Simulation summary

We ran r²SCAN on Ga7Al4As11 (space group #160) and found that its K_0 is 74 GPa.

We ran r2SCAN+rVV10 on PtRh2Se5 (space group #2) (no spin) and found that its density is 8.41 g/cm³, its cohesion energy is 4.36 eV atom⁻¹ and its electronic density of states at the Fermi level N(E_F) is 0.31 per eV per atom.

We ran r²SCAN on Fe13Si2 (space group #2) and found that its K_0 is 167 GPa.

We ran r²SCAN on MgWB4 (space group #191) and found that its K_0 is 222 GPa.

When Ga5Ge2Bi (space group #12) is calculated with r²SCAN, the average volume per atom is 26 Å^3/atom.

When MoAgAsS (space group #187) is calculated with r2SCAN+rVV10, the average volume per atom is 18 Å^3/atom.

We ran DD-r2SCANH on zircon-type ScVO4 (space group #141) and found that its energy by which the lowest direct gap exceeds the band gap with the DD-r2SCANH functional is 0.00 eV.

When Mg9N2Te6 (space group I-43m) is calculated with r2SCAN+rVV10, the average volume per atom is 25 Å^3/atom.

We ran r2SCAN+rVV10 on PbPo (space group Fm-3m) and found that its shear modulus is 25 GPa and its elastic modulus (E) is 63 GPa.

We ran r²SCAN on CaIr2O5 (space group Pnma) (remark: the magnetic order is undecided) and found that its magnetic moment is 0.0 μ_B/atom.

We ran r²SCAN on Mg3B2N4 (space group #71) and found that its formation energy is -1.0 eV atom⁻¹.

When InHfSbS5 (space group #62) is calculated with r2SCAN+rVV10, the formation energy is -1.0 eV atom⁻¹.

When ScRh3 (space group Pm-3m) is calculated with r²SCAN, the K_0 is 205 GPa.

We ran r²SCAN on Y5N4 (space group #164) and found that its density is 5.50 g/cm³, its E_compound − E_competing phases is 14 meV atom⁻¹, its cohesion energy is 6.14 eV atom⁻¹ and its electronic density of states at the Fermi level N(E_F) is 0.21 per eV per atom.

We ran r2SCAN+rVV10 on Nb2MoTe4 (space group #176) and found that its magnetic moment is 0.0 μ_B/atom.

We ran r2SCAN+U on NiWO4 (space group #18) and found that its theoretical lowest direct bandgap is 2.45 eV. Experiment gives NiWO4 (P2/c) a smallest direct gap of 3.0 eV (nanostructure, UV-Vis-NIR absorbance).

We ran r²SCAN on Cu2Mo2O5 (space group #51) and found that its magnetic moment is 0.0 μ_B/atom.

When a Mn2ZnGa(112) slab (space group #139) is calculated with r²SCAN, the surface energy per unit area is 1.3 J/m2.

When LiZnIn3Bi4 (space group P3m1) is calculated with G₀W₀@HSE06 with spin-orbit coupling, the energy margin of the class assignment at the G0W0 level is 0.08 eV.

We ran r²SCAN on a La2Fe3O7(001) slab (space group #4) and found that its surface energy per unit area is 0.9 J/m2.

When Mg5P2Te2 (space group #164) is calculated with PET-MAD, harmonic, on a structure that the potential relaxed and DFT didn't, the MLIP-predicted lowest ω_opt(Γ) (< 0 if imaginary) is 66 cm^-1, the ω_max(Γ) (MLIP, no LO-TO splitting) is 337 cm^-1, the lowest vibrational wavenumber among modes that double the unit cell (machine-learned force field, negative when imaginary) is 32 cm^-1, the largest imaginary phonon frequency from a machine-learning potential (given as negative, 0 if none) is 0 cm^-1, the highest phonon frequency from a machine-learned interatomic potential is 391 cm^-1 and the MLIP-predicted mean phonon wavenumber is 196 cm^-1.

We ran HSE06 on ordered Cs2Hg0.5Cd0.5As0.5P0.5 (space group #160) and found that its theoretical energy band gap is 1.7 eV.

We ran r2SCAN+U on BaNi2SiO6 (space group #166) (remark: the magnetic order is undecided) and found that its magnitude of the spin polarisation P at the Fermi energy is 51 %.

When Sr3RuO5 (space group #15) is calculated with r²SCAN, the maximum local magnetic moment is 1.11 μ_B, the saturation magnetisation μ_0M_s is 0.00 T and the energy of the lowest non-ferromagnetic order relative to the ferromagnetic state is -7 meV per magnetic atom.

We ran r²SCAN on TiWFe3Be (space group #186) and found that its K_0 is 193 GPa.

We ran r²SCAN on RaAg2Au4 (space group #15) and found that its density is 12.83 g/cm³, its E_compound − E_competing phases is 22 meV atom⁻¹, its cohesion energy is 3.33 eV atom⁻¹ and its electronic density of states at the Fermi level N(E_F) is 0.29 per eV per atom.

When Y2TiO5 (space group C2/m) (no spin) is calculated with r²SCAN, the density is 4.87 g/cm³ and the cohesion energy is 7.12 eV atom⁻¹.

When HfZnP (space group #11) is calculated with r2SCAN+rVV10, the average volume per atom is 17 Å^3/atom.

When SnPO3Cl3 (space group P-1) is calculated with r²SCAN, the average volume per atom is 21 Å^3/atom.

When FeRuAl2 (space group #123) is calculated with r²SCAN, the formation energy is -0.5 eV atom⁻¹.

We ran r2SCAN+rVV10 on InHfPSe6 (space group #2) and found that its formation energy is -0.7 eV atom⁻¹.

When NaCaP (space group #189) is calculated with LAK, the formation energy is -0.9 eV atom⁻¹.